formula & space group & case & functional & result & measured \\
\hline
PbPd$_2$Sn$_3$ & Fmm2, #42 & - & DFT (r2SCAN) & volume 21.8 Å^3/atom & - \\
F$_7$GaLiMn & P$\bar{1}$, #2 & - & r2SCAN+U & ρ$_{calc}$ 4.03 g/cm3; energy above the lowest-energy combination of other phases 23 meV atom⁻¹ & - \\
Br$_4$CoTl$_2$ & P2$_1$/m, #11 & - & PBEsol+DMFT at 600 K, paramagnetic & largest equal-time local moment ⟨m_z²⟩^(1/2) from dynamical mean-field theory (DMFT) 2.88 μ_B; largest long-lived local moment along one axis in paramagnetic DMFT 2.9 μ_B; paramagnetic DFT+DMFT gap 3.0 eV & - \\
Bi2Ge3Te6 & R-3m & - & r2SCAN+D4 & volume 30.4 Å^3/atom & Bi2Ge3Te6 (R3m): volume 28.37 Å³/atom (diffraction) \\
Al$_6$C$_3$N$_2$ & R$\bar{3}$m, #166 & - & DFT (r2SCAN) & ρ$_{calc}$ 3.04 g/cm3; energy above the lowest-energy combination of other phases 101 meV atom⁻¹; cohesive energy of the solid 5.54 eV atom⁻¹ & density 3.076 g/cm³ (X-ray density, X-ray diffraction) \\
LaAuBi & P63/mmc & no spin & DFT-PBE & volume 28.9 Å^3/atom & - \\
BBeCo & Cmcm, #63 & - & DFT-PBE & calculated band gap E$_g$ 0.00 eV & - \\
Au$_3$Bi$_2$CsRb$_2$ & R3m, #160 & - & r2SCAN+rVV10 & bulk elastic modulus 19 GPa & - \\